TaNbCN [P3m1] by PBEsol (remark: without LO-TO splitting) -> ω_max(Γ) 619 cm^-1
In₄P₃Bi [P4̄3m] by GFN1-xTB (tight binding) -> volume 30.0 A^3/atom
carbon (C) [R3̄m] by r2SCAN (remark: doubtful: it includes the strain energy of another functional's geometry) -> relative energy vs. the P63/mmc polymorph 1.65 meV/atom
indium (In) [I4/mmm], [001], [100] shear strain component = +1.5% by PW91 (remark: doubtful: the k-mesh, or the interpolation on it, may be too coarse) -> unscreened plasma energy averaged over polarisation directions 10.12 eV, (ρλ)_avg over directions 7.331 10⁻¹⁶ Ω m² [expt.: unstrained In (I4/mmm): plasma energy = 10.9 eV (unrestricted Drude plus two-Lorentz fit)]
V3Co [Pm-3n] by vdW-DF-C09 -> near-Fermi-level density of states (DOS, window half-width ≈ 0.2 eV) 0.768 states/eV per atom
cubic strontium fluoride [Fm3̄m], biaxially strained by -1.2% in the (001) plane by PET-OMat-S (machine-learned potential) -> elastic strain energy 1.935 meV/atom, average in-plane stress (tensile positive) -1.556 GPa
cubic BaCl2 [Fm-3m] by PBEsol -> GH 13.03 GPa, Hill Young's modulus EH 34.65 GPa, elastic stiffness c11 56.49 GPa, elastic stiffness c12 22.67 GPa, elastic stiffness c44 10.93 GPa
B1 strontium selenide, uniaxial strain ε = -0.8% along [110] by PBE -> directionally averaged hole effective mass (harmonic mean) 0.420 m_e
scandium aluminum nitride ScAlN₂ [R3̄m] by LDA -> GH 171.7 GPa, Hill Young's modulus EH 418.7 GPa, elastic stiffness c11 504.8 GPa, elastic stiffness c12 135.5 GPa, elastic stiffness c13 105.0 GPa
B2 AuZn [Pm-3m], at 5 GPa by PBE -> volume 15.5 A^3/atom [expt.: AuZn (Pm-3m) at ambient pressure: volume = 16.23 Å³/atom (diffraction)]
TiTaC2 [P4/mmm] by PBE -> near-Fermi-level density of states (DOS, window half-width ≈ 0.2 eV) 0.293 states/eV per atom, mean magnitude of the group velocity on the Fermi surface 7.013 10⁵ m/s
InB3N4 [P-43m] by PET-OMat-S (machine-learned potential) -> incompressibility 254 GPa
Hf2TaC2N [P3m1] by PBEsol -> near-Fermi-level density of states (DOS, window half-width ≈ 0.2 eV) 0.270 states/eV per atom, GH 193.0 GPa, Hill Young's modulus EH 471.8 GPa, elastic stiffness c11 529.4 GPa, elastic stiffness c12 149.1 GPa, elastic stiffness c13 171.6 GPa
YZnPb intermetallic [F4̄3m] by PBEsol -> ρ_calc 8.188 g/cm3, average nearest-neighbor distance ⟨dNN⟩ 2.877 Å, unit-cell parameter a 6.644 Å, average distance from the Zn site to its 8 nearest neighbors 2.877 Å
InBN₂ [P4̄m2] by PBEsol -> θD^el 650.7 K
CaTl3 [Pm-3m] by PBEsol -> elastic stiffness c44 20.92 GPa, Hill-averaged Poisson ratio 0.323, longitudinal sound velocity vl (polycrystalline) 2.449 km/s, vt (polycrystal) 1.253 km/s, θD^el 139.3 K